Simulation summary

* cadmium tin antimonide CdSnSb$_{2}$ (No. 160), (11$\bar{2}$0) surface, 9.4 Å thick layer: PET-OMAD-S (machine-learned potential) specific surface energy 0.4 J m⁻²
* 6R-TaSe$_{2}$, isolated sheet, 3-layer: PBE+D3(BJ) nearest-neighbor distance averaged over all atoms 2.595 angstrom, vertical distance between the top and bottom atoms 15.65 angstrom, avg. interlayer spacing 6.149 angstrom
* TiTaNbC3 (I4mm): MACE-MPA-0 (machine-learned potential) elastic constant C$_{44}$ 179.0 GPa
* ZrTiO4 (P2/c), V substituting for Zr, 1 in 6: RPBE total spin magnetic moment of the cell 1 μ_B, largest on-site spin moment 0.906 μ_B
* HfSiC$_{2}$ (No. 156), (11$\bar{2}$0) surface, 8.4 Å thick layer: PW91 theoretical lowest direct bandgap 1.329 eV
* SrCO$_{3}$ (No. 62), (1 1 0) surface, 5.6 Å thick layer: PBE ionization potential (IP) 5.8 eV
* LiZn$_{3}$ intermetallic (No. 194), (0001) surface, 6.4 Å thick layer: r²SCAN specific surface energy 0.9 J m⁻²
* Ba2LaSbO6 (R-3), neutral Sb vacancy, 40-atom cell, from the pure elements: PET-OMat-S (machine-learned potential) E$_{f}$ 12.2 eV
* SnTi$_{2}$GeO$_{8}$ (No. 71): PBE m$_{h}$* (harmonic average over directions) 1.751 mₑ, highest zone-center phonon frequency of the computed cell 758.4 cm^-1
* Sn$_{2}$GeSeTe$_{2}$ (No. 156): LDA (remark: doubtful: it includes the strain energy of another functional's geometry) formation energy per atom -0.2 eV per atom
* Bi$_{2}$SbTe$_{3}$ (No. 156), V$_{\mathrm{Te}}^{0}$ (site 3 of 6), 36-atom host supercell, chemical potentials taken from the elemental phases: PBE+D3(BJ) (remark: doubtful) E$_{f}$ 2.0 eV
* ordered Mg$_{0.5}$Cd$_{0.5}$I$_{2}$ (No. 12), isolated sheet, 2-layer: PBE0@PBE theoretical band-gap energy 4.0 eV
* PaPt$_{3}$ intermetallic (No. 194): PBEsol theoretical band-gap energy 0.0 eV
* BiSc2N3 (Immm), (010) surface, 7.2 Å film: SevenNet-l3i5 (machine-learned potential) specific surface energy 0.5 J m⁻²
* cobalt nickel silicide Co$_{3}$Ni$_{2}$Si$_{10}$ (No. 12): LDA average volume per atom 12 A^3/atom
* ordered Zr$_{0.25}$Ti$_{0.75}$Si$_{2}$ (No. 21), Si$_{\mathrm{Ti}}^{0}$ (site 2 of 2), supercell size: 24 atoms: LDA density of states N(E) averaged over approximately E$_{F}$ ± 0.4 eV 0.429 states/eV per atom
* Ge4SSe3 (Pmc21): r²SCAN theoretical band-gap energy 0.9 eV; vs lab value: GeS0.25Se0.75 (alloy, Pnma): band gap 1.27 eV (nanostructure, diffuse reflectance)
* scheelite-type WPbO$_{4}$ (No. 88), (0 0 1) surface, 8.7 Å thick layer: PET-OMat-S (machine-learned potential) specific surface energy 0.3 J m⁻²
* AuCuSn2 (P-3m1), (10-10) surface, 3.7 Å film: PBE specific surface energy 0.5 J m⁻²
* ZrGeSb (No. 129): SevenNet-0 (machine-learned potential) average volume per atom 21 A^3/atom
* SnGe3 (C2/m), (001) surface, 7.1 Å film, hydrogen-capped: vdW-DF CBM depth below vacuum 3.7 eV
* AgAl (R-3m), (11-20) surface, 8.9 Å film: PBEsol electron work function 4.1 eV
* fluorite-type LuH2 (Fm-3m): r²SCAN+SOC density of states N(E) averaged over approximately E$_{F}$ ± 0.4 eV 0.182 states/eV per atom
* alpha-Fe: LDA density of states N(E) averaged over approximately E$_{F}$ ± 0.4 eV 1.029 states/eV per atom, near-E$_{F}$ spin polarization 29.81 %, largest on-site spin moment 2.006 μ_B; vs lab value: ordered moment 2.18 μB (for Fe, spin moment, 3d plus 4s, neutron diffraction)